Simulation summary

We ran rev-vdW-DF2 on PtZrS₃Se (Cm, monoclinic) and found that its heat of formation is -0.98 eV atom⁻¹.

We ran DFT-PBEsol on Pd₂Ge₃ (P6₃/mmc, hexagonal) and found that its heat of formation is -0.32 eV atom⁻¹.

We ran DFT-r2SCAN on ordered In₀.₃₇₅Ga₀.₆₂₅As (R3m, rhombohedral) (at a pressure of 4 GPa) and found that its volumetric change is -5.293 %.

We ran MACE-MPA-0 (machine-learned potential) on Al₂PdIr₂MnTi₂ (P-4m2, tetragonal) (+1.6% (001) biaxial strain) and found that its strain energy E_s is 1.921 meV/atom and its mean in-plane stress σ_∥ (positive = tensile) is 1.321 GPa.

When copper aluminum diselenide (CuAlSe₂) (P6₃/mmc, hexagonal) is calculated with DFT-HSE06, the theoretical minimum vertical band gap is 2.203 eV and the median photon energy of the optical transitions is 6.329 eV. Experimentally, CuAlSe2 (chalcopyrite, I-42d) has a band gap of 2.7 eV (298 K).

We ran DFT-HSE06 on SnPb₄Se₂Te₃ (R3m, rhombohedral) (at a pressure of 2 GPa) and found that its theoretical minimum vertical band gap is 0.615 eV.

We ran DFT-PBEsol on ordered Zr₆Al₀.₅Ga₀.₅O (R-3, rhombohedral) (+0.5% (0001) biaxial strain) and found that its volume per atom is 19.2 A^3/atom.

We ran MS0 on B2 iron monoaluminide (+2% [110] uniaxial strain) (remark: doubtful: the cells may be in different spin or electronic states, so their differences needn't come from the stated change) and found that its volume per atom is 11.7 A^3/atom. Measurements on unstrained FeAl (Pm-3m) find a volume of 12.32 Å³/atom (diffraction).

We ran PET-MAD-S 1.6 (machine-learned potential) on ordered Cs₀.₅K₀.₅GaPb (P4mm, tetragonal) (remark: doubtful: it relaxed to a cell whose proportions differ from the given one's by over 8%) and found that its elastic modulus C44 is 5.80 GPa, its Poisson's ratio ν_H in the Hill approximation is 0.302, its polycrystalline P-wave velocity is 2.315 km/s, its polycrystalline transverse sound velocity is 1.232 km/s and its Debye temperature derived from elastic moduli is 125.4 K.

When zinc selenide (ZnSe) (R3m, rhombohedral) is calculated with DFT-PBEsol, the electron effective mass m* is 0.09 m_0. In the lab, ZnSe (phase not stated) shows an electron mass of 0.17 m_e (300 K, zincblende and wurtzite not distinguished).

We ran DFT-HSE06 on RuNiGe₂ (P2₁/m, monoclinic) and found that its theoretical energy gap is 0.00 eV.

When C₂₈H₃₀O₂S₂ (P-1, triclinic) (at a pressure of 2 GPa) is calculated with MS0, the theoretical energy gap is 0.63 eV.

We ran DFT-HSE06 on BaAg2ZrTeS2Se (P1) and found that its theoretical energy gap is 2.11 eV.

When TiAgLaO₄ (P4/nmm, tetragonal) (at a pressure of 6 GPa) is calculated with PET-OMAD-S (machine-learned potential), the volume per atom is 12.6 A^3/atom. In experiments on TiAgLaO4 (P4/nmm) at ambient pressure, the volume is 13.31 Å³/atom (diffraction).

We ran PET-MAD-S 1.6 (machine-learned potential) on In₃AuAs₂Se₂ (P-4m2, tetragonal) and found that its volume per atom is 28.0 A^3/atom.

When Pt₂SnZrSe₈ (P1, triclinic) (-1% (001) biaxial strain) is calculated with rev-vdW-DF2, the strain energy E_s is 1.416 meV/atom and the mean in-plane stress σ_∥ (positive = tensile) is -0.855 GPa.

We ran PET-OMat-S (machine-learned potential) on La2FeIn (P4/mmm) (remark: doubtful: it relaxed to a cell whose proportions differ from the given one's by over 8%) and found that its elastic modulus C11 is 65.13 GPa, its elastic modulus C12 is 23.71 GPa, its elastic modulus C13 is 26.59 GPa, its elastic modulus C33 is 56.70 GPa and its elastic modulus C44 is -13.13 GPa.

We ran DFT-HSE06 on MnNi₃La₂Ge₄ (P-4m2, tetragonal) (remark: doubtful) and found that its spin polarization near the Fermi level is -5.55 %.

We ran r2SCAN+D3(BJ) on V₂Se₃ (C2/m, monoclinic) (+1.6% [010] uniaxial strain) and found that its volume per atom is 19.6 A^3/atom.

We ran SevenNet-0 (machine-learned potential) on ordered Zn₀.₄Mg₀.₆S₀.₈Se₀.₂ (R3m, rhombohedral) and found that its volume per atom is 22.6 A^3/atom.

We ran HSE06+BSE on silver dicyanamide (AgC₂N₃) (Cmcm, orthorhombic) and found that its binding energy of the first direct exciton is 0.680 eV, its energy of the lowest optically active exciton is 3.727 eV and its refractive index at 589 nm including excitonic effects is 2.133.

We ran MACE-MPA-0 (machine-learned potential) on Al₄CuCo₂Mo (R-3m, rhombohedral) and found that its lowest optical-branch frequency at the BZ center (negative for an imaginary mode) is 83.38 cm^-1.

When FeHfGe (P6₃/mmc, hexagonal) is calculated with MGGAC, the theoretical energy gap is 0.00 eV.

We ran HISS on a 2D sheet of lanthanum iodide (LaI₃) and found that its valence band maximum below the vacuum level is 6.85 eV.

When C₂₀H₁₂F₂N₄O₄ (Cc, monoclinic) is calculated with SevenNet-l3i5+D3(BJ) (machine-learned potential), the lowest optical-branch frequency at the BZ center (negative for an imaginary mode) is 26.90 cm^-1.

We ran DFT-HSE06 on HgZn3S4 (Amm2) (Imm2 order) and found that its theoretical energy gap is 2.15 eV.

When Rh₃ScZr₂ (Immm, orthorhombic) is calculated with RPA@r2SCAN, the heat of formation is -0.84 eV atom⁻¹.

We ran DFT-PBEsol on InScS₂ (P6₃/mmc, hexagonal) (+1% (10-10) biaxial strain) and found that its volume per atom is 21.7 A^3/atom.

We ran PBEsol+DMFT on Zn₃FeMn₂ (P4/mmm, tetragonal) (remark: not the ground state) and found that its theoretical energy gap is 0.00 eV.

We ran DFT-PBEsol on SrLi2Pt (Cmcm) and found that its density of states within about 0.2 eV of the Fermi energy is 0.303 states/eV per atom, its shear modulus (VRH average) is 16.59 GPa, its polycrystalline Young's modulus (Hill) is 42.78 GPa, its Poisson's ratio ν_H in the Hill approximation is 0.289, its polycrystalline P-wave velocity is 3.162 km/s and its polycrystalline transverse sound velocity is 1.721 km/s.

When ordered SnSe₁.₂₅S₀.₇₅ (Pm, monoclinic) is calculated with DD-RSH-CAM+SOC, the theoretical energy gap is 1.45 eV.

When LiRbGeF₆ (P312, trigonal) is calculated with SevenNet-l3i5 (machine-learned potential), the heat of formation is -2.79 eV atom⁻¹.